Computed values

Hf$_{2}$Ga$_{3}$ (Cmcm, no. 63), uniaxial [010] strain of +1.5%, laterally clamped by PET-OMat-S (machine-learned potential) => energy relative to the unstrained cell 2.430 meV/atom, uniaxial stress, positive in tension 2.711 GPa
Al4ZrGeS10 (Amm2), +0.5% biaxial strain in the (100) plane by DFT-r2SCAN => lattice constant a 11.66 Å, lattice constant b 4.798 Å, lattice constant c 11.90 Å, density 2.954 g/cm³, mean distance to the nearest neighbour 2.373 Å, shortest distance from Ge to its first shell of neighbours 2.275 Å
MnTe2 (R-3m) by rev-vdW-DF2 => volume 25.3 Å³/atom [experiment: MnTe2 (Pa-3): volume = 27.89 Å³/atom (diffraction)]
CrCo$_{2}$ (Cmcm, no. 63), (001)-plane biaxial strain: +1% by r2SCAN-L => theoretical band gap 0.00 eV
TaPt$_{2}$S$_{3}$Se$_{3}$ (Cm, no. 8), (100)-plane biaxial strain: +3.6% by vdW-DF-cx => density of states within about 0.2 eV of the Fermi level 0.523 states/eV per atom
U$_{2}$Cu$_{2}$In (P4/mbm, no. 127) by DFT (LDA) (remark: not the ground state) => formation energy 0.40 eV/atom
Ta$_{2}$Mo$_{4}$C$_{3}$ (C2/m, no. 12), C2/m-type order, 44% pairs of dissimilar atoms by DFT-r2SCAN => density 11.13 g/cm³, mean distance to the nearest neighbour 2.130 Å, lattice constant a 10.84 Å, lattice constant b 3.078 Å, lattice constant c 7.157 Å, β of the conventional cell 102.4 °
Sc$_{2}$FeZn$_{4}$Ge$_{2}$ (I4/mmm, no. 139), opposite spins on successive (110) layers by DFT-HSE06 => density of states within about 0.4 eV of the Fermi level 0.265 states/eV per atom, largest spin moment on one atom 2.908 μB